BaIrCu2 (R-3m) / r2SCAN meta-GGA / average DOS within approximately ±0.2 eV of the Fermi level 0.501 states/eV per atom / Fermi velocity averaged over the Fermi surface 4.484 10⁵ m/s / arithmetic mean of the Voigt and Reuss shear moduli 26.08 GPa / E_VRH 70.54 GPa / elastic modulus C11 190.9 GPa / elastic modulus C12 90.22 GPa
MnIr₂Al₃ (P4/mmm, no. 123), (110) biaxial strain, ε = -1.2% / optB86b-vdW / average DOS within approximately ±0.2 eV of the Fermi level 0.452 states/eV per atom / spin polarisation in the vicinity of the Fermi level -72.00 % / maximum local spin moment 1.508 μ_B
Ru8Al (I4/mmm) / r2SCAN meta-GGA / average DOS within approximately ±0.2 eV of the Fermi level 1.431 states/eV per atom
CeCu₂Si₂ (I4/mmm, no. 139) / r2SCAN meta-GGA / average DOS within approximately ±0.2 eV of the Fermi level 1.048 states/eV per atom
ZrSeTe (P2₁/m, no. 11), 4 GPa / r2SCAN+rVV10 / average DOS within approximately ±0.2 eV of the Fermi level 0.180 states/eV per atom
Ti₃Pd₂PtGe₂Si (Amm2, no. 38), +3% axial strain in the [001] direction / DFT (PBEsol) / average DOS within approximately ±0.2 eV of the Fermi level 0.509 states/eV per atom / energy difference ΔE with respect to the unstrained lattice 7.354 meV/atom / uniaxial stress σ (positive in tension) 5.165 GPa
purple plague (gold dialuminide), -2% axial strain in the [110] direction / r2SCAN meta-GGA / average DOS within approximately ±0.2 eV of the Fermi level 0.292 states/eV per atom / Fermi velocity averaged over the Fermi surface 11.07 10⁵ m/s / energy difference ΔE with respect to the unstrained lattice 2.201 meV/atom / uniaxial stress σ (positive in tension) -2.120 GPa
La₂Cu₂AlGa₅ (Amm2, no. 38) / DFT (PBEsol) / average DOS within approximately ±0.2 eV of the Fermi level 0.342 states/eV per atom
hexagonal iron monogermanide (P6/mmm, no. 191), -1.5% axial strain in the [0001] direction / DFT (PBEsol) / average DOS within approximately ±0.2 eV of the Fermi level 0.850 states/eV per atom / spin polarisation in the vicinity of the Fermi level -59.96 % / maximum local spin moment 1.305 μ_B / energy difference ΔE with respect to the unstrained lattice 2.809 meV/atom / uniaxial stress σ (positive in tension) -3.883 GPa [measured: unstrained FeGe (B35-type hexagonal kagome (CoSn type), P6/mmm): ordered moment = 1.5 μB (single crystal, for Fe, neutron scattering)]
V3Co (Pm-3n), -2% uniaxial strain along [001] / HSE06 hybrid DFT / average DOS within approximately ±0.2 eV of the Fermi level 0.345 states/eV per atom / energy difference ΔE with respect to the unstrained lattice 6.369 meV/atom / uniaxial stress σ (positive in tension) -8.604 GPa
MgY₂Ni₄Si₃ (P4̄m2, no. 115) / r2SCAN meta-GGA / average DOS within approximately ±0.2 eV of the Fermi level 0.564 states/eV per atom
CrPd₂Ag (P4/mmm, no. 123) / DFT-LDA / average DOS within approximately ±0.2 eV of the Fermi level 0.819 states/eV per atom / Fermi velocity averaged over the Fermi surface 3.035 10⁵ m/s / spin polarisation in the vicinity of the Fermi level 75.55 % / maximum local spin moment 3.260 μ_B